DFT results

1. Hf4Rh5Ir (C2/m), (100) surface: r2SCAN surface energy γ 2.27 J/m^2
2. LiCaSb (F-43m), (210)-oriented surface: r2SCAN+rVV10 surface energy γ 0.63 J/m^2
3. Ag<sub>2</sub>HgGeTeS<sub>3</sub> (Cm): the study of doping limits (r2SCAN, against HSE06's band edges) p-type doping limit above the VBM 0.04 eV
4. K2CuCl5 (Pnma): r2SCAN+rVV10 total magnetic moment per atom 0.00 μB per atom
5. W<sub>5</sub>Se<sub>2</sub> (I4/mmm): r2SCAN+rVV10 atomic volume 17.4 A^3/atom
6. Al<sub>72</sub>PoO<sub>71</sub>N<sub>24</sub> (Cm): r2SCAN crystal density 3.89 g/cc, decomposition energy (negative if stable) 114 meV atom⁻¹, crystal binding energy relative to isolated atoms 6.12 eV atom⁻¹
7. BaIn<sub>2</sub>P<sub>2</sub> (P6<sub>3</sub>/mmc), (10-10)-oriented surface: r2SCAN+rVV10 VBM depth below vacuum 3.14 eV
8. MnRuSb<sub>6</sub> (C2/m): r2SCAN crystal density 7.06 g/cc, decomposition energy (negative if stable) 3 meV atom⁻¹, crystal binding energy relative to isolated atoms 3.26 eV atom⁻¹, electronic density of states at the Fermi level N(E<sub>F</sub>) 0.03 per eV per atom
9. Rb<sub>3</sub>KCdCl<sub>6</sub> (R-3c): r2SCAN+rVV10 E<sub>form</sub> -2.10 eV atom⁻¹
10. ZnAlPSe (R3m): HSE06+D3 E<sub>form</sub> -0.74 eV atom⁻¹
11. nickeline (NiAs), (11-24)-oriented surface, nonmagnetic calculation: r2SCAN+rVV10 WF 5.02 eV
12. Hf4ZrC5 (I4/m), neutral C vacancy, C-rich: r2SCAN ΔE<sub>f</sub> 1.17 eV
13. AgBiO2 (P21/m): vdW-DF3-opt2 E<sub>form</sub> -0.89 eV atom⁻¹
14. Zn<sub>2</sub>Ge<sub>2</sub>AsP<sub>3</sub> (C2): HSE06 calculated min. direct gap 1.94 eV
15. La<sub>4</sub>Ga<sub>2</sub>O (I4/mmm): r2SCAN+rVV10 crystal density 6.15 g/cc, decomposition energy (negative if stable) 77 meV atom⁻¹, crystal binding energy relative to isolated atoms 4.93 eV atom⁻¹, electronic density of states at the Fermi level N(E<sub>F</sub>) 0.63 per eV per atom
16. SrZn<sub>2</sub>O<sub>3</sub> (Cmc2<sub>1</sub>): HSE06 calculated bandgap energy 3.30 eV
17. Mg2RhCu3 (R-3m), (11-23) surface: r2SCAN surface energy γ 1.49 J/m^2
18. Co19Si8B4 (C2): r2SCAN atomic volume 9.9 A^3/atom
19. Al<sub>15</sub>RhGe<sub>16</sub>O<sub>48</sub> (P312): r2SCAN K<sub>0</sub> 145 GPa
20. VCr (Pm-3m), (100)-oriented surface, nonmagnetic calculation: PBEsol surface energy γ 3.62 J/m^2
21. LiNbO3-type ZnSnO3 (R3c): r2SCAN+rVV10 modulus of rigidity 85 GPa, tensile modulus 224 GPa
22. In2BiSe (R-3m): r2SCAN+rVV10 modulus of rigidity 19 GPa, tensile modulus 52 GPa
23. PbMg15Zn8Se16S8 (P1): r2SCANh calculated bandgap energy 2.72 eV
24. Ba5Nb4O15 (P-3m1): HSE06 calculated min. direct gap 4.26 eV, crystal density 6.28 g/cc, decomposition energy (negative if stable) -21 meV atom⁻¹ [lab value: smallest direct gap 3.9 eV (powder, diffuse reflectance)]